With r2SCAN+rVV10, we obtain for C6H4SBr2 (P2_1/c) a mean atomic volume of 14.3 Å^3/atom. As measured, it has a volume of 14.62 Å³/atom (173 K, diffraction).
With r²SCAN, we obtain for CaLa2SnO6 (R-3) a mean atomic volume of 14.5 Å^3/atom.
With r2SCAN+rVV10, we obtain for LaScIr (P4/nmm) a mean atomic volume of 23.5 Å^3/atom.
Calculations on BaWTeO5F2 (P2_1/c) with r2SCAN+rVV10 yield a mean atomic volume of 14.8 Å^3/atom. In experiments on BaWTeO5F2 (P21/c), the volume is 15.17 Å³/atom (293 K, diffraction).
Calculations on Cs2TiO(P2O7) (Pnma) with r²SCAN yield a mean atomic volume of 18.2 Å^3/atom. In the lab, it shows a volume of 17.80 Å³/atom (293 K, diffraction).
With r2SCAN+rVV10, we obtain for BaZn5 (Cmcm) a mean atomic volume of 19.3 Å^3/atom.
Calculations on K3Ho(PO4)2 (P21/m) with r²SCAN yield a mean atomic volume of 13.8 Å^3/atom.
With r²SCAN, we obtain for Cu2PS4 (I-4) a mean atomic volume of 18.5 Å^3/atom.
With r²SCAN, we obtain for LiVO3 (lithium metavanadate) (R-3) a mean atomic volume of 9.7 Å^3/atom.
With r2SCANh, we obtain for chalcopyrite CuBS2 a mean atomic volume of 14.1 Å^3/atom.
Calculations on Sc16Cu32Ga15Si (Im-3m) with r²SCAN yield a mean atomic volume of 14.3 Å^3/atom.
With r2SCANh, we obtain for Sr3B2S6 (C2/c) a mean atomic volume of 23.4 Å^3/atom. As measured, it has a volume of 23.05 Å³/atom (diffraction).